Crystal  Symmetry  System  experiment  Theory  Remark  Highest zone-center phonon frequency [cm-1]
Ga$_2$Al$_2$N$_3$P  P3m1  ε$_{biax}$ = +1.6% in the (0001) plane, all other strains zero  -  HSE06  without LO-TO splitting  741
Zr$_2$Sn$_2$PtS$_{10}$  P$\bar{3}$m1  pressurized to 0.5 GPa  -  rVV10  without LO-TO splitting  342
LaRhH6  R-3m  -  -  SevenNet-0 (machine-learned potential)  without LO-TO splitting  1689
In$_5$NAs$_3$Sb  R3m  pressurized to 0.5 GPa  -  r²SCAN  without LO-TO splitting  510
KLi$_4$NBr$_2$  R$\bar{3}$m  -  -  PBEsol  without LO-TO splitting  675
In$_3$GaN$_4$  P$\bar{4}$m2  -  -  r²SCAN  without LO-TO splitting  623
InGa3P2Sb2  Pm  -4.5% uniaxial strain along [100], other dimensions held  -  SevenNet-l3i5 (machine-learned potential)  without LO-TO splitting  333
beta-GaS  P6$_3$/mmc  [1$\bar{1}$00]–[11$\bar{2}$0] shear strain: +3.38%  unstrained GaS (β, P63/mmc): highest zone-centre phonon 360.7 cm⁻¹ (298 K, A1g mode, Raman)  rVV10  without LO-TO splitting  343
HfTiZn$_2$  P4mm  same cell size and shape as HfTiAg$_2$  -  PET-MAD-S 1.6 (machine-learned potential)  without LO-TO splitting  220
AlIn$_3$S$_4$  Pm$\bar{3}$m  -  -  LDA  without LO-TO splitting  248
Zr$_3$VO  Pm$\bar{3}$m  -  -  PET-OMat-S (machine-learned potential)  without LO-TO splitting  491
elpasolite Cs$_2$NaInCl$_6$  -  -  highest zone-centre phonon 294.6 cm⁻¹ (single crystal, Raman spectroscopy)  PBEsol+D4  without LO-TO splitting  292
TiPt4Al  Cmmm  -  -  MACE-MPA-0 (machine-learned potential)  without LO-TO splitting  328
CsKNaSb  P$\bar{3}$m1  -  -  r²SCAN  without LO-TO splitting  144
Cu$_3$Ni$_3$Sn$_2$  Fmmm  -  -  PBEsol  without LO-TO splitting  252
SrMgNI  P6$_3$mc  -  -  r²SCAN  without LO-TO splitting  475
LiTaF$_6$  C2/m  -  -  PBEsol  without LO-TO splitting  697
Mg$_2$CdHg$_4$Te$_7$  R3m  -  -  r²SCAN  without LO-TO splitting  267
SrAg$_2$Ga  R$\bar{3}$m  +1.6% [1$\bar{1}$00] uniaxial strain, lateral dimensions fixed  -  SevenNet-0 (machine-learned potential)  without LO-TO splitting  126
SiS  Cmc21  +3% biaxial strain in the (010) plane, other dimensions held  -  rVV10  without LO-TO splitting  542
CrMn$_2$Ni  Fm$\bar{3}$m  +3.6% (001) biaxial strain  -  PET-OMat-S (machine-learned potential)  without LO-TO splitting  247
SnPtSe$_4$  Imma  -  -  PBEsol  without LO-TO splitting  230
Zr$_2$Tl  I4/mmm  -  -  MACE-MPA-0 (machine-learned potential)  without LO-TO splitting  159
MnNi$_5$  Cmmm  [100]–[010] shear strain: +3.38%  -  MACE-MPA-0 (machine-learned potential)  without LO-TO splitting  251
CoSi  Pnma  -  CoSi (B20 cubic, P213): highest zone-centre phonon 423.4 cm⁻¹ (single crystal, 40 K, inelastic neutron scattering)  HSE06  without LO-TO splitting  439
Mg$_5$OTe$_4$  I$\bar{4}$m2  -  -  r²SCAN+D3(BJ)  without LO-TO splitting  396
Mg5SSeTe3  R3m, #160  uniaxial [0001] strain of +0.8%  -  PBEsol  without LO-TO splitting  361
CdZnSeTe  P3m1  -  -  r²SCAN  without LO-TO splitting  224
Mg2Zn3S5  R3m  -  -  PBEsol  without LO-TO splitting  393
L12 TaRh3  Pm-3m  -1.2% uniaxial strain along [001]  -  PBEsol  without LO-TO splitting  234
RbHS  P2$_1$/m  +1.5% (010) biaxial strain  -  r²SCAN+D3(BJ)-ATM  without LO-TO splitting  2658
TaMoIr$_{10}$  C2/m  -  -  PBEsol  without LO-TO splitting  221